First-principles data

HSE run on Cs2KPaS4 [#10] finished: computed band gap = 2.73 eV
HSE run on CeCuPH [#164] finished: computed band gap = 0.00 eV
r2SCAN+rVV10 run on NdUBr6 [Amm2] (remark: 4f levels left out) finished: computed band gap = 0.63 eV
r2SCAN+rVV10 run on Li2Pb3USe6 [#12] finished: computed band gap = 0.75 eV
HSE run on Ba2AgRhO6 [I4/m] finished: computed band gap = 0.00 eV
HSE run on AgCu2PdF8 [#12] finished: computed band gap = 0.37 eV
r2SCAN+rVV10 run on Be2BrCl3 [Cm] finished: computed band gap = 6.55 eV
r²SCAN run on Rh2PtSn4 [#166] finished: computed band gap = 0.00 eV
HSE run on CsMnP6O18 [#2] finished: computed band gap = 2.18 eV
HSE run on RbKSnCl4 [#107] finished: computed band gap = 2.02 eV
GW (G₀W₀@r2SCAN) run on Sr3SiO [#74] finished: computed band gap = 0.78 eV; vs experimental value: Sr3SiO (Pnma): optical gap = 0.84 eV (from a Tauc plot for a direct gap, at room temperature, by diffuse reflectance, on a pressed powder)
HSE run on HoErGeBr2 [#156] (remark: 4f levels left out) finished: computed band gap = 0.42 eV